Calculated properties

| Formula | Space group | System | experiment | Functional | Remark | Calculated minimum direct band gap [eV] |
|---|---|---|---|---|---|---|
| O₂STeZr₂ | No. 4 | (100) facet, 17.4 Å film | - | HSE06@PBE | - | 2.389 |
| common salt | - | (110) thin film, about 8 Å thick, with K for the outermost Na | - | LAK | - | 5.132 |
| MgTe | - | (001) film, about 12 Å thick, with S for the outermost Te | - | HSE06@PBE | - | 1.862 |
| bismuth sesquioxide | No. 167 | (0001) facet, 4.6 Å film | bulk Bi2O3 (β, tetragonal, P-421c): band gap = 2.58 eV | HSE06@PBE | - | 2.864 |
| Pb4SnS3Te2 | I4mm | (010) surface, 12.5 Å film | - | optB88-vdW | - | 0.550 |
| tetragonal silicon(IV) sulfide | - | (110) facet, 9.5 Å film | - | MS2 | - | 2.807 |
| corundum-type In2O3 | R-3c | (0001) surface, 7.3 Å film | bulk In2O3 (Ia-3): optical gap = 3.7 eV (roughly, the onset of strong absorption, above a weak onset, at an unstated temperature) | PBE0@PBE | - | 3.728 |
| alpha-elemental tin | - | (111) facet, 7.5 Å film, hydrogen-capped | bulk Sn (Fd-3m): band gap = 0 eV (at an unstated temperature) | PBEsol+D3 | - | 0.352 |
| SnSb2Te4 | R-3m | sheet, 2 layers | - | DFT-LDA | - | 0.324 |
| HfZrSnSe6 | P312 | sheet, 2 layers | - | DFT (PBE) | doubtful: the gap is so narrow that the bands may be crossed or inverted | 0.322 |
| ordered Ga₀.₈Al₀.₂P | No. 119 | (100) facet, 7.7 Å film | - | PBE+D3(BJ) | - | 1.812 |
| α-quartz SiO2 | P3221 | (0001) surface, 9.2 Å film | bulk SiO2 (P42/mnm): optical gap = 8.75 eV (single crystal, 290 K, optical absorption threshold) | PBE+D3(BJ) | - | 3.551 |
| elemental silicon | No. 12 | - | Si (Fd-3m): smallest direct gap = 3.4 eV (300 K) | DFT (PBEsol) | doubtful: the gap is so narrow that the bands may be crossed or inverted | 0.401 |
| ordered Mg₀.₅Zn₀.₅O | No. 156 | - | Mg0.5Zn0.5O (alloy, P63mc): band gap = 4.5 eV (film) | DFT (PBEsol) | - | 1.729 |
| cubic cadmium monosulfide | No. 216 | (110) facet, 10.5 Å film | bulk CdS (β, zincblende, F-43m): band gap = 2.5 eV | DFT-LDA | - | 1.382 |
| ordered Cd₀.₅Zn₀.₅Se | No. 156 | (112̄0) facet, 4.1 Å film | bulk Cd0.5Zn0.5Se (alloy, F-43m): band gap = 2.1 eV (experimental value quoted from Adachi's 2009 compilation) | HSE06@PBE | - | 3.304 |
| Si₂Sn | No. 164 | (112̄0) facet, 6.2 Å film, hydrogen-capped | - | DFT (PBE) | - | 1.481 |
| orthorhombic calcium dichloride | No. 58 | (001) facet, 6.2 Å film | bulk CaCl2 (Pnnm): band gap = 10.5 eV (single crystal, XPS and quantum yield) | HSE06 hybrid DFT | - | 5.982 |
| W2S3Se | Pm | sheet, 1 layer | - | HSE06@PBE | - | 2.361 |
| GeN₄Si₂ | No. 11 | - | - | DFT (PBEsol) | - | 3.584 |
| scandium sesquioxide | No. 164 | - | Sc2O3 (cubic, Ia-3): band gap = 6.0 eV | DFT (PBE) | - | 3.872 |
| ordered Ge₀.₅Sn₀.₅O₂ | No. 14 | (001) facet, 7.7 Å film | - | PBE+D3 | - | 1.195 |
| H₃Li₂Rb | No. 164 | (112̄0) facet, 5.0 Å film | - | HSE06 hybrid DFT | doubtful: the cells may differ in a second way, such as a distortion that only some of them made, so their differences needn't come from the stated change | 3.866 |
| germanium monophosphide | No. 12 | two-dimensional (2D) nanosheet, 1 layer | bulk GeP (C2/m): band gap = 0.9 eV | DFT-LDA | - | 1.669 |